DFT results

r²SCAN+rVV10 predicts that PaGaInCl6 in P-31c has an average volume per atom of 32.5 Å3/atom.
r2SCAN meta-GGA gives AlAg4La in Cmmm an average volume per atom of 20.6 Å3/atom.
r2SCAN meta-GGA predicts that ZnAu4La5 in P4/mmm has an average volume per atom of 26.8 Å3/atom.
Measurements on C10H10N2O6 (P21/c) find a volume of 10.02 Å³/atom (293 K, diffraction). r²SCAN+rVV10 gives C10H10N2O6 in P21/c an average volume per atom of 8.8 Å3/atom.